## FeB-type TiSi (Pnma), +2.25% shear strain between [100] and [010]
DFT-r2SCAN results
remark: without LO-TO splitting
highest-frequency Γ mode without LO–TO splitting: 467 cm-1

## BaMgCu2P2 (P-3m1)
r²SCAN+SOC results
remark: doubtful: it includes the strain energy of another functional's geometry
E_form: -0.70 eV/atom

## CuAlBr4 (I-4)
DFT-HSE06 results
calculated direct gap E_g,dir: 4.236 eV
modulus of rigidity (Hill average): 5.12 GPa
Young's modulus (Voigt–Reuss–Hill average): 12.16 GPa
elastic modulus C11: 11.17 GPa
elastic modulus C12: 0.34 GPa
elastic modulus C13: 6.45 GPa
measured: CuAlBr4 (P-42c): optical gap = 4.39 eV (powder, diffuse reflectance onset)

## SnTi2C (R3m, No. 160)
DFT-HSE06 results
E_form: -0.81 eV/atom

## AlCu2Sr (R-3m, No. 166)
PET-MAD-S 1.6 (machine-learned potential) results
frequency of the lowest Γ-point optical mode (negative values denote imaginary frequencies): 73.58 cm-1

## Tl2HSeBr (P2_1/m, No. 11), +2.4% (001) biaxial strain
M05-2X results
calculated E_gap: 4.41 eV

## ZnPd6Hf (P4/mmm, No. 123)
DFT-HSE06 results
remark: without LO-TO splitting
highest-frequency Γ mode without LO–TO splitting: 203 cm-1

## K2Li4BiAs (Pmm2)
MS2 results
atomic volume: 25.9 Å^3/atom